First-principles data

Calculations on ordered GaP₀.₅As₀.₅ in Ima2, no. 46 with vdW-DF-cx (remark: doubtful: it includes the strain energy of another functional's geometry) yield an E_form of -0.3 eV atom⁻¹.

With SevenNet-l3i5 (machine-learned potential), we obtain for Sc₄GeAlC₂ in P6̄m2, no. 187 a lowest zone-center optical phonon frequency (negative if imaginary) of 81.13 cm^-1.

In experiments on RbF (NaCl structure, Fm-3m), the density is 3.844 g/cm³ (298 K, X-ray density, X-ray diffraction). Calculations on RbF in F-43m with GGA-PBE yield a density ρ of 2.793 g/cm3, an avg. NN distance rNN of 2.722 angstrom, a lattice parameter along the a axis of 6.286 angstrom and a shortest Rb–X distance (X any atom) of 2.722 angstrom.

When NaCl (Fm-3m) is measured, the volume is 22.43 Å³/atom (298 K, diffraction). With PET-OMAD-S (machine-learned potential), we obtain for rock-salt NaCl in Fm-3m a V/N of 22 Å³ per atom.

Calculations on ordered Ge₀.₅Si₀.₅O₂ in P2₁, no. 4 (-2.4% biaxial strain in the (100) plane) with PBE+D3 yield a harmonic average of the effective mass of holes over crystal directions of 2.404 m_e, a strain energy of 3.026 meV/atom and an average in-plane stress (tensile positive) of -1.503 GPa.

Calculations on W₃NbS₂Se₆ in Cm, no. 8 (-0.8% biaxial strain in the (001) plane) with PBE+D3(BJ) yield a strain energy of 1.137 meV/atom and an average in-plane stress (tensile positive) of -1.145 GPa.

Experimentally, unstrained Cu (Fm-3m) has a volume of 11.81 Å³/atom (diffraction). With PET-OMAD-S (machine-learned potential), we obtain for Cu in Fm-3m (+1.5% biaxial strain in the (110) plane) a V/N of 12 Å³ per atom.

With MACE-MPA-0 (machine-learned potential), we obtain for NiSi in P6₃/mmc, no. 194 (started as wurtzite) a ΔE relative to P213 of 405.6 meV/atom.

With GGA-PBEsol, we obtain for GeHfO4 in P21/m (-1.5% uniaxial strain along [100]) a lattice parameter along the a axis of 5.955 angstrom, a unit-cell parameter b of 3.851 angstrom, a cell length c of 8.994 angstrom, a density ρ of 5.077 g/cm3, an avg. NN distance rNN of 1.830 angstrom and a minimum first-shell distance around O of 1.732 angstrom.

Calculations on Zr₃Si₃N₈ in R3, no. 146 with PET-OMAD-S (machine-learned potential) yield a bulk modulus B of 158 GPa.

Calculations on ZrGeSi₂O₈ in Cmm2, no. 35 with r²SCAN yield a calculated band-gap energy of 3.1 eV.

Calculations on Al₃GaIn₂N₆ in Cm, no. 8 with PET-OMat-S (machine-learned potential) yield an isotropic shear modulus μ (Hill approximation) of 88.58 GPa, a VRH Young's modulus of 224.0 GPa, a Hill-averaged Poisson ratio of 0.265, a calculated Vickers hardness (empirical relation) of 13.38 GPa, a polycrystalline P-wave velocity of 7.325 km/s and a vt (polycrystal) of 4.144 km/s.